formula & space group & case & experiment & functional & remark & result \\
\hline
trigonal ordered Mg$_{0.5}$Cd$_{0.5}$S & P3m1, no. 156 & - & - & SCAN+rVV10 & - & hole effective mass m$_{h}$* harmonically averaged over directions 0.567 m_0 \\
rhombohedral ordered Hf$_{0.75}$Zr$_{0.25}$S$_{2}$ & R-3m, no. 166 & +1.2% uniaxial deformation along [1-100] & - & r2SCAN+D3(BJ) & - & hole effective mass m$_{h}$* harmonically averaged over directions 0.796 m_0; strain-induced change in total energy 1.355 meV/atom; uniaxial stress (tension positive) 1.663 GPa \\
orthorhombic OF$_{2}$ & Pnma, no. 62 & under 8 GPa & - & r2SCAN+D3(BJ) & doubtful & hole effective mass m$_{h}$* harmonically averaged over directions 3.283 m_0 \\
orthorhombic ordered Cd$_{0.75}$Hg$_{0.25}$S & Amm2, no. 38 & (010) plane strained biaxially by +1.5% & - & PBEsol & - & hole effective mass m$_{h}$* harmonically averaged over directions 0.305 m_0; median optical transition energy E$_{med}$ 4.636 eV; strain-induced change in total energy 2.673 meV/atom; mean biaxial stress (tension positive) 1.159 GPa \\
B-Ta$_{2}$O$_{5}$ & - & -4.5% uniaxial deformation along [100], cell otherwise fixed & - & r2SCAN & doubtful & hole effective mass m$_{h}$* harmonically averaged over directions 3.633 m_0 \\
Cs2SnBr4I2 & I4/mmm & - & - & PBEsol & doubtful & hole effective mass m$_{h}$* harmonically averaged over directions 0.887 m_0 \\
alpha-CsPbBr$_{3}$ & - & +0.5% uniaxial deformation along [110] & unstrained CsPbBr3 (Pnma): hole mass 0.24 m_e (single crystal, angle-resolved photoelectron spectroscopy) & SCAN & - & hole effective mass m$_{h}$* harmonically averaged over directions 0.165 m_0; strain-induced change in total energy 0.036 meV/atom; uniaxial stress (tension positive) 0.073 GPa \\
LiGeBiTe3 & P3m1 & - & - & r2SCAN & - & hole effective mass m$_{h}$* harmonically averaged over directions 0.337 m_0; shear modulus (VRH average) 12.96 GPa; Hill-averaged Young's modulus 34.21 GPa; elastic tensor component C$_{11}$ 68.95 GPa; elastic tensor component C$_{12}$ 21.10 GPa \\
double perovskite Sr$_{2}$AlNbO$_{6}$ & - & +3.6% uniaxial deformation along [111], cell otherwise fixed & - & GLLB-SC & doubtful: the result may have an error that comes from the set-up or the analysis & hole effective mass m$_{h}$* harmonically averaged over directions 1.402 m_0 \\
monoclinic MgGeO$_{3}$ & P2$_{1}$/m, no. 11 & under 2 GPa & - & OFR2 & - & hole effective mass m$_{h}$* harmonically averaged over directions 3.597 m_0 \\
hexagonal RbScS$_{2}$ & P6$_{3}$/mmc, no. 194 & fixed CsScS$_{2}$ cell & - & LDA & - & hole effective mass m$_{h}$* harmonically averaged over directions 0.535 m_0 \\
monoclinic C$_{6}$H$_{4}$Br$_{2}$O$_{2}$S & Pc, no. 7 & (001) plane strained biaxially by +1% & - & r2SCAN+D3(BJ) & - & hole effective mass m$_{h}$* harmonically averaged over directions 4.905 m_0; strain-induced change in total energy 0.133 meV/atom; mean biaxial stress (tension positive) 0.182 GPa \\